| crystal | space group | case | method | remark | maximum zone-center phonon frequency (no LO-TO splitting) [cm^-1] | measured |
|---|---|---|---|---|---|---|
| cubic ordered Mg0.5Zn0.5Sr | No. 225 | - | hybrid DFT (HSE06) | without LO-TO splitting | 164 | - |
| cubic cadmium oxide (CdO) | No. 225 | -1.6% [001] uniaxial strain | PET-OMat-S (machine-learned potential) | without LO-TO splitting | 275 | unstrained CdO (rocksalt, Fm-3m): highest zone-centre phonon = 262 cm⁻¹ (infrared measurements) |
| tetragonal La2 Mg1 Y1 | No. 99 | biaxially strained by +0.8% in the (001) plane | DFT (r2SCAN) | without LO-TO splitting | 208 | - |
| CdI2-type vanadium diiodide | No. 164 | ε = +3% along [1-100], all other strain components zero | r²SCAN+D3(BJ) | without LO-TO splitting | 203 | - |